Relaxed structures from a DFT study of P on Sb's site in Sb2Se3 (Pnma)

They can include metastable forms and reference structures, such as a clean host or a free molecule. Learned potentials proposed many of the starting structures, and made any amorphous part.

A periodic cell (PSb23Se36), relaxed in r2SCAN+rVV10 with forces of up to 0.11 eV/Å left:
60
Lattice="0 0 -11.609 0 -11.9659 0 -12.0115 0 0" pbc="T T T"
Sb -4.246 -4.984 -11.158
Sb -4.241 -8.968 -11.112
Sb -4.246 -0.993 -11.114
Se -10.539 -0.852 -10.953
Se -10.543 -9.266 -10.949
Se -10.558 -5.044 -10.917
P -11.865 -11.031 -10.3
Se -6.627 -8.993 -10.058
Se -6.629 -4.993 -10.092
Se -6.633 -0.996 -10.059
Sb -11.792 -7.08 -9.686
Sb -11.796 -2.982 -9.679
Se -3.437 -10.971 -9.309
Se -3.461 -6.98 -9.32
Se -3.454 -2.995 -9.328
Se -9.545 -7.046 -8.153
Se -9.674 -10.993 -8.098
Se -9.551 -2.983 -8.14
Sb -5.646 -10.951 -7.792
Sb -5.64 -6.963 -7.738
Sb -5.627 -2.97 -7.737
Se -0.697 -5.005 -7.358
Se -0.714 -1.012 -7.25
Se -0.707 -8.949 -7.229
Sb -10.257 -9.086 -6.364
Se -4.483 -8.953 -6.385
Sb -10.281 -5.018 -6.434
Se -4.463 -4.964 -6.385
Se -4.475 -0.975 -6.381
Sb -10.281 -0.945 -6.356
Sb -1.744 -10.947 -5.414
Sb -1.763 -2.93 -5.359
Sb -1.754 -7.003 -5.343
Se -7.56 -11.015 -5.156
Se -7.585 -7.014 -5.162
Se -7.577 -3.045 -5.166
Se -11.38 -10.974 -4.33
Se -11.415 -3.034 -4.265
Se -11.418 -6.947 -4.225
Sb -6.401 -9.017 -3.804
Sb -6.396 -5.027 -3.819
Sb -6.397 -1.036 -3.803
Se -2.514 -9.009 -3.512
Se -2.57 -4.969 -3.502
Se -2.507 -0.96 -3.523
Se -8.555 -8.987 -2.208
Se -8.554 -5.003 -2.196
Se -8.556 -1.019 -2.212
Sb -0.269 -8.885 -2.121
Sb -0.371 -4.966 -2.075
Sb -0.266 -1.068 -2.127
Se -5.336 -10.976 -1.499
Se -5.37 -6.99 -1.443
Se -5.37 -3.001 -1.446
Se -1.388 -10.973 -0.599
Se -1.492 -7.003 -0.628
Se -1.496 -2.916 -0.624
Sb -7.709 -10.994 -0.425
Sb -7.745 -6.987 -0.4
Sb -7.744 -3.024 -0.4

A periodic cell (PSb47Se72), relaxed in r2SCAN+rVV10:
120
Lattice="0 11.9659 11.609 0 11.9659 -11.609 -12.0115 0 11.609" pbc="T T T"
Se -0.694 10.959 -7.322
Se -0.696 14.947 -7.317
Sb -1.746 9.035 -5.458
Sb -1.767 12.956 -5.435
Sb -6.392 10.946 -3.884
Se -2.555 6.947 -3.614
Se -2.553 10.957 -3.612
Se -2.551 14.942 -3.607
Se -8.554 10.95 -2.311
Sb -0.297 3.06 -2.164
Sb -0.381 6.997 -2.09
Sb -0.375 10.949 -2.067
Sb -0.372 14.943 -2.059
Sb -0.38 18.902 -2.081
Se -5.363 12.955 -1.571
Se -5.388 8.969 -1.549
Se -5.392 16.94 -1.545
Se -1.514 4.945 -0.708
Se -1.552 8.964 -0.691
Se -1.543 12.949 -0.688
Se -1.553 16.936 -0.69
Se -1.518 20.966 -0.706
Sb -7.766 8.939 -0.501
Sb -7.74 12.947 -0.509
Sb -4.271 6.987 0.369
Sb -4.272 10.975 0.39
Sb -4.273 14.947 0.392
Sb -4.273 18.934 0.37
Se -10.526 11.162 0.577
P -11.804 12.953 1.272
Se -6.652 6.977 1.431
Se -6.659 10.968 1.437
Se -6.66 14.936 1.438
Se -3.481 4.989 2.189
Se -3.486 8.971 2.192
Se -3.498 12.955 2.201
Se -3.487 16.94 2.193
Se -3.483 20.921 2.192
Se -9.517 9.029 3.443
Se -9.645 12.95 3.45
Se -9.518 16.874 3.448
Sb -5.652 4.996 3.767
Sb -5.648 8.983 3.768
Sb -5.682 12.961 3.77
Sb -5.649 16.945 3.77
Sb -5.655 20.936 3.767
Se -0.661 6.936 4.218
Se -0.632 10.936 4.227
Se -0.634 14.964 4.222
Se -0.657 18.964 4.206
Se -4.49 2.994 5.123
Se -4.477 6.989 5.125
Se -4.479 10.97 5.129
Se -4.482 14.948 5.129
Se -4.477 18.935 5.124
Se -4.487 22.932 5.12
Sb -10.282 7.049 5.248
Sb -10.268 11.06 5.225
Sb -10.266 14.839 5.219
Sb -10.29 18.849 5.269
Sb -1.718 12.953 6.128
Sb -1.75 4.907 6.162
Sb -1.76 8.93 6.204
Sb -1.758 16.978 6.201
Se -7.561 0.979 6.365
Se -7.562 4.978 6.362
Se -7.573 8.958 6.372
Se -7.548 12.943 6.382
Se -7.573 16.931 6.374
Se -7.559 20.913 6.362
Se -11.377 4.986 7.233
Se -11.404 12.95 7.247
Se -11.408 8.94 7.265
Se -11.411 16.962 7.273
Sb -6.396 2.973 7.724
Sb -6.39 6.969 7.727
Sb -6.377 10.946 7.735
Sb -6.378 14.936 7.735
Sb -6.386 18.915 7.725
Se -2.557 6.993 8
Se -2.508 10.999 7.988
Se -2.51 14.909 7.986
Se -8.556 2.987 9.301
Se -8.556 6.971 9.31
Se -8.544 10.956 9.306
Se -8.546 14.945 9.306
Se -8.553 18.929 9.309
Sb -0.298 10.876 9.452
Se -5.383 8.961 10.072
Se -5.372 12.952 10.05
Se -5.384 16.948 10.07
Se -1.38 12.953 10.969
Sb -7.768 4.987 11.112
Sb -7.767 8.964 11.121
Sb -7.755 12.946 11.106
Sb -7.766 16.927 11.122
Sb -4.259 10.956 12.006
Sb -4.257 14.963 12.001
Se -10.526 2.773 12.186
Se -10.518 6.892 12.196
Se -10.48 10.942 12.169
Se -10.481 14.95 12.168
Se -10.518 19.005 12.195
Se -6.653 6.961 13.043
Se -6.645 10.957 13.053
Se -6.643 14.949 13.05
Sb -11.66 8.936 13.518
Sb -11.67 12.951 13.507
Sb -11.663 16.967 13.513
Sb -11.738 4.902 13.552
Sb -11.739 21.007 13.55
Se -3.471 12.958 13.806
Se -9.49 8.919 15.089
Se -9.483 12.947 15.074
Se -9.49 16.975 15.08
Sb -5.651 12.965 15.351
Sb -10.254 10.937 16.86
Sb -10.257 14.955 16.857
Se -11.378 8.951 18.844
Se -11.358 12.952 18.807
